Calculated properties

We ran HSE06 hybrid DFT on Ga substituting for Mg (site 3 of 3) in Mg4STe3 (Pmn21) (1 in 16) and found that its cell parameter a is 8.910 Å, its cell parameter along the b axis is 7.682 Å, its cell parameter along the c axis is 7.175 Å, its ⟨dNN⟩ (dopant site, 4-fold coordination) is 2.762 Å and its relative variation of the volume per atom is 0.345 %.
When the (0001) surface of Mg4PdZn2 (R-3m) (14.4 Å film) is calculated with PET-OMat-S (machine-learned potential), the surface energy σ is 0.7 J/m2.
We ran r2SCAN meta-GGA on a Ba-on-Rb substitution (Ba_Rb) (site 2 of 2) in rhombohedral CsRb4I5 (R-3m) (1 in every 12 substituted) and found that its cell parameter a is 5.245 Å, its cell parameter along the c axis is 65.12 Å, its ⟨dNN⟩ (dopant site, 6-fold coordination) is 3.585 Å and its relative variation of the volume per atom is -0.342 %.
When the neutral Se vacancy (V_Se) (4-fold site) in tetragonal In2Se5 (I4/m) (28-atom cell, In-rich growth conditions) is calculated with GGA-PBEsol (remark: doubtful), the formation energy E_f is 1.4 eV.
When the (111) surface of Ni6In2N (Fm-3m) (8.7 Å film) is calculated with N12, the vacuum work function is 4.5 eV.
We ran GGA-PBEsol on tetragonal SrAuAs (I4_1md) and found that its N(E) within ~0.2 eV of EF is 0.291 states/eV per atom.
We ran HSE06 hybrid DFT on cubic Ba2MgMoO6 (Fm-3m) and found that its theoretical largest energy gap near the Fermi level is 3.446 eV and its theoretical HOMO-LUMO gap is 3.446 eV. In the lab, Ba2MgMoO6 (Fm-3m) shows a band gap of 2.7 eV (powder, diffuse reflectance).
When tetragonal Cs2Rb2Cd4Sb3As (I4mm) is calculated with r2SCAN meta-GGA, the crystal density is 5.272 g cm⁻³, the mean nearest-neighbour distance is 3.167 Å, the cell parameter a is 6.896 Å, the cell parameter along the c axis is 17.58 Å, the average distance d_avg from Sb to the 4 nearest atoms is 2.978 Å and the average distance d_avg from As to the 4 nearest atoms is 2.848 Å.
We ran DFT-LDA on the neutral Ga vacancy (V_Ga) (site 2 of 2) in trigonal Sc9Ga3O2 (P-3m1) (28-atom supercell) and found that its N(E) within ~0.4 eV of EF is 0.963 states/eV per atom.
When the orthorhombic SrNbO3(001) surface (Pnma) (slab thickness = 11.3 Å) is calculated with HSE06 hybrid DFT, the theoretical Eg is 0.0 eV.
When the (110) surface of TiPd4 (I4/m) (13.1 Å film) is calculated with HSE06 hybrid DFT, the vacuum work function is 4.2 eV.
When a Ga-on-Cu substitution (Ga_Cu) in hexagonal Cu3Sn (P6_3/mmc) (1 in every 18 substituted) is calculated with SG4 (remark: doubtful: it includes the strain energy of another functional's geometry), the substitution energy is 0.3 eV.
We ran HISS on the orthorhombic Cs3AgF4(100) surface (Immm) (slab thickness = 4.0 Å) and found that its ionization potential is 5.0 eV.
We ran r2SCAN+rVV10 on rhombohedral Sn2HfSiO6 (R3) and found that its theoretical largest energy gap near the Fermi level is 2.198 eV and its theoretical HOMO-LUMO gap is 2.198 eV.
We ran r2SCAN meta-GGA on a Zn-on-Al substitution (Zn_Al) in monoclinic Ni5Al2Ge (C2/m) (1 in every 8 substituted) (remark: doubtful: the average over energy may be far from the value at the Fermi level itself, and can even change the other way) and found that its N(E) within ~0.4 eV of EF is 0.560 states/eV per atom.
When a (010)-oriented film of La6Ag5Al (slab thickness ca. 8 Å, Miller indices {110} referred to the underlying cubic lattice) is calculated with PBEsol+D3(BJ), the N(E) within ~0.2 eV of EF is 1.053 states/eV per atom.
When tetragonal CdCoOS (P4/nmm) is calculated with GGA-PBEsol, the volume per atom is 15 Å³ per atom.
When the monoclinic Nb2W6Mo3(110) surface (C2/m) (slab thickness = 8.8 Å) is calculated with HSE06 hybrid DFT (remark: doubtful: it includes the strain energy of another functional's geometry), the surface energy σ is 3.6 J/m2.
When trigonal Ag2Cu2Al (P3m1) is calculated with r2SCAN meta-GGA, the cell parameter a is 2.799 Å and the cell parameter along the c axis is 21.61 Å.
We ran r2SCAN meta-GGA on a Zr-on-Sc substitution (Zr_Sc) in tetragonal ScPt2Si2 (P4/nmm) (1 in every 8 substituted) and found that its substitution energy is 0.2 eV.
When a freestanding sheet of monoclinic TiSn3S7Se (Pm) (1-layer-thick film) is calculated with HSE06+D3, the cleaving energy is 0.2 J/m2.
When a sheet of HfZrTi2S8 (C2/m) (1 layer) is calculated with r2SCAN meta-GGA, the CBM depth below vacuum is 5.7 eV.
We ran DFT-LDA on the tetragonal Ti3Se(100) surface (I-4) (slab thickness = 10.1 Å) and found that its vacuum work function is 3.4 eV.
When a freestanding sheet of monoclinic SnGeBi4Te8 (Cm) (2 ML) is calculated with MACE-MPA-0+D3(BJ) (machine-learned potential), the cleaving energy is 0.5 J/m2.
When the (001) surface of Se (Cmcm) (11.3 Å film) is calculated with HSE06 hybrid DFT, the theoretical Eg is 0.0 eV. Experimentally, bulk Se (hexagonal selenium, P3121) has a band gap of 1.8 eV (quoted experimental value).
We ran GGA-PBEsol on a neutral Cd-on-Zn antisite in MgCd2ZnO4 (C2/m) (32-atom cell) and found that its theoretical largest energy gap near the Fermi level is 0.493 eV and its theoretical HOMO-LUMO gap is 0.493 eV.
When a neutral vanadium antisite on the Ti site in monoclinic BaTiV2O8 (C2/m) (48-atom supercell) is calculated with GGA-PBEsol, the net spin magnetic moment per cell is 1 μB and the largest atomic spin magnetic moment is 0.653 μB.
We ran SevenNet-l3i5 (machine-learned potential) on a (010)-oriented surface of orthorhombic calcium zirconate (CaZrO3) (Cmcm) (slab thickness = 5.2 Å) and found that its surface energy σ is 1.5 J/m2.
When the neutral Si vacancy (V_Si) (site 5 of 5) in monoclinic GeSi5 (P2) (48-atom supercell) is calculated with GFN1-xTB (tight binding), the theoretical HOMO-LUMO gap is 0.000 eV.
We ran r2SCAN meta-GGA on tetragonal HfTi2Al2 (P4/mbm) and found that its N(E) within ~0.2 eV of EF is 0.953 states/eV per atom.
We ran GGA-PBEsol on a Eu-on-La substitution (Eu_La) in rhombohedral BaLa2RuO6 (R-3) (1 in every 8 substituted) and found that its substitution energy is 1.1 eV.
When a Sn-on-Ge substitution (Sn_Ge) in monoclinic BaInGa2Ge (C2) (1 in every 5 substituted) is calculated with GGA-PBEsol, the N(E) within ~0.4 eV of EF is 0.367 states/eV per atom.